Calculated properties

KNaNb2Te4 (space group #11); r2SCAN+rVV10; calculated density: 5.92 g/cc; E_hull (compound itself excluded from the hull): 58 meV per atom; cohesive energy E_c: 3.96 eV atom⁻¹; Fermi-level density of states: 0.27 per eV per atom
Ti4N5 (space group #12), interstitial He (He_i); r²SCAN (remark: in a cell of 18 atoms); binding energy of a single interstitial He atom: -1.07 eV; effective volume of one added helium atom: 2.1 Å^3
KTh2O2 (space group I4/mmm); r²SCAN (remark: the magnetic order is undecided); largest atomic magnetic moment: 0.06 μB; μ_0M: 0.05 T; absolute value of the spin polarization at E_F: 22 %
lead metaborate (space group #13); r²SCAN; magnetic moment: 0.00 μB per atom
CsCuSnS3 (space group #15); r2SCAN+rVV10; magnetic moment: 0.00 μB per atom
tritin tetroxide (space group #135); HSE06; theoretical bandgap energy: 2.40 eV [expt.: Sn3O4 (phase not stated): optical gap 2.73 eV (microwave-hydrothermal flower-like microspheres)]
ScNi4Ge2 (space group P42/mnm), (301) surface, no spin; r²SCAN; E_vac − E_F: 4.37 eV
SrSiP2 (space group C2/c); r²SCAN; calculated density: 3.20 g/cc; E_hull (compound itself excluded from the hull): -11 meV per atom; cohesive energy E_c: 4.16 eV atom⁻¹
CsZn4As3 (space group #123); r2SCAN+rVV10; magnetic moment: 0.00 μB per atom
ZnB4N4 (space group #157); HSE06; theoretical bandgap energy: 1.23 eV
Mg3Hg4Si3S13 (space group #218); r2SCAN+rVV10; magnetic moment: 0.00 μB per atom
Ca6Ag2SnTe3 (space group #12), (11-1) slab; r2SCAN+rVV10; E_surf: 0.56 J/m^2
Ag9Au17Bi (space group #44); r²SCAN; G: 26 GPa; E-modulus: 74 GPa
YPtAl (space group Pnma), (100) surface; r²SCAN; E_vac − E_F: 2.77 eV
cubic zinc peroxide; r²SCAN; bulk modulus K: 164 GPa [expt.: ZnO2 (Pa-3): bulk modulus 174 GPa (nanostructure, compression to 36 GPa at room temperature)]
wurtzite-derived zinc silicon nitride; DD-RSH-CAM with spin-orbit coupling; theoretical DD-RSH-CAM direct–fundamental gap difference E_g,dir − E_g: 0.37 eV
RuP2O6 (space group #15); r²SCAN; magnetic moment: 0.00 μB per atom
BaLa3Ga4 (space group #11); r2SCAN+rVV10; bulk modulus K: 39 GPa
FeGaAl (space group #107), (001) slab, slab: large; RPBE; H adsorption energy (RPBE): -0.34 eV; N adsorption energy (RPBE): -0.71 eV; difference in energy of adsorption (H minus N) at the GGA-RPBE level: 0.36 eV
RbSrAuTe (space group #123); r2SCAN+rVV10; G: 13 GPa; E-modulus: 32 GPa
LiAlMo2N4 (space group Pnnm), (010) surface; r²SCAN (remark: may be polar); E_surf: 3.71 J/m^2
TaPd2 (space group #71); r²SCAN; heat of formation: -0.46 eV atom⁻¹
Zn21S20 (space group #8); r²SCAN; heat of formation: -0.92 eV atom⁻¹
NaTh2S3 (space group P-3m1), (0001) surface; r²SCAN; E_surf: 0.53 J/m^2